Calculated properties

| crystal | space group | system | theory | remark | result | experimental value |
|---|---|---|---|---|---|---|
| ZrIr | P4/mmm | - | WC | - | V/N 17.3 A^3/atom | ZrIr (Pm-3m): volume = 18.26 Å³/atom (diffraction) |
| Li2UO4 (lithium uranate) | Cmmm | - | GAM | - | ΔH_f -2.34 eV per atom | Li2UO4 (Pnma): formation enthalpy = -1970 kJ/mol (298.15 K, solution calorimetry) |
| Si3C4 | C2/m | - | GFN1-xTB (tight binding) | - | conduction-band effective mass 0.65 m0 | - |
| Ta2Sn3Te10 | P-3m1 | - | rev-vdW-DF2 | - | V/N 29.9 A^3/atom | - |
| Mg3VNi4 | R-3m | ε_[11-20] = -0.8%, uniaxial | SevenNet-l3i5 (machine-learned potential) | - | E(ε) − E(0) 0.275 meV per atom; stress along the uniaxial loading direction (positive for tension) -0.804 GPa | - |
| GeSi5 | C222 | +3% (001) biaxial strain | r2SCAN meta-GGA | - | V/N 21.3 A^3/atom | - |
| K3NaAu2As2 | Pm | - | B3LYP | - | calculated VBM–CBM gap 1.75 eV | - |
| TiCr2NbO8 | C222 | - | SevenNet-l3i5 (machine-learned potential) | - | lowest optical-branch frequency at the BZ center (negative for an imaginary mode) -256.1 cm-1 | - |
| tetragonal dimolybdenum boride | - | ε_[001] = +1%, uniaxial | rSCAN | - | N(E) within ~0.2 eV of E_F 0.632 states/eV per atom | - |
| Mg3AuIn2 | P4/mmm | - | r2SCAN meta-GGA | - | bulk elastic modulus 57 GPa | - |
| Ti7W5 | Cmmm | +3% biaxial strain in the (001) plane, other dimensions held | DFT (PBEsol) | - | N(E) within ~0.4 eV of E_F 1.443 states/eV per atom; E(ε) − E(0) 30.67 meV per atom; mean in-plane stress (negative in compression) 10.01 GPa | - |
| CsBH2F2 | P-4m2 | Pmm2 order with 0% unlike pairs | rSCAN | doubtful: it includes the strain energy of another functional's geometry | ΔH_f -1.84 eV per atom | - |
| WMoAs2Br2 | P3m1 | -1% biaxial strain in the (0001) plane | HSE06+D3(BJ) | - | calculated E_g (direct) 1.548 eV | - |
| MoNi2Zn | P4/mmm | - | WC | - | N(E) within ~0.2 eV of E_F 0.690 states/eV per atom; average Fermi velocity 3.704 10⁵ m/s | - |
| Ge4SnSe2Te3 | R3m | - | HSE06 hybrid DFT | - | calculated E_g (direct) 0.834 eV | - |
| ErPdAs2 | P4/nmm | cell parameters taken from UPdAs2 | HSE06 hybrid DFT | - | N(E) within ~0.2 eV of E_F 1.085 states/eV per atom; spin polarization around the Fermi energy -59.48 %; highest spin magnetic moment among all atomic sites 2.530 μ_B | - |
| Nb2V2Si4As3P | I4mm | - | PET-OMat-S (machine-learned potential) | - | G_Hill 105.4 GPa; E_VRH 257.8 GPa; elastic stiffness coefficient c11 334.2 GPa; elastic stiffness coefficient c12 48.04 GPa; elastic stiffness coefficient c13 81.51 GPa; elastic stiffness coefficient c33 303.4 GPa | - |
| Ta2Co3Al3 | P4mm | - | DFT-LDA | - | N(E) within ~0.2 eV of E_F 0.682 states/eV per atom | - |
| Mn3Ni2 | P4/mmm | - | DFT (PBEsol) | doubtful | total magnetic moment per atom 1.84 μ_B/atom | - |
| CuTePSe | R3m | - | HSE06 hybrid DFT | - | calculated VBM–CBM gap 0.28 eV | - |
| RuCo5Al4 | P4/mmm | at 5 GPa | r2SCAN meta-GGA | - | N(E) within ~0.2 eV of E_F 0.430 states/eV per atom; spin polarization around the Fermi energy 2.78 %; highest spin magnetic moment among all atomic sites 1.392 μ_B | - |
| MnCo2Al | Fm-3m | - | OFR2 | - | total magnetic moment per atom 1.00 μ_B/atom | saturation moment per atom = 1 μB |
| C16H12Se2 | P2_1 | - | DFT-LDA | - | calculated E_g (direct) 2.381 eV | - |
| Ni5Mn2Sb | I4/mmm | - | HSE06 hybrid DFT | - | highest spin magnetic moment among all atomic sites 4.252 μ_B | - |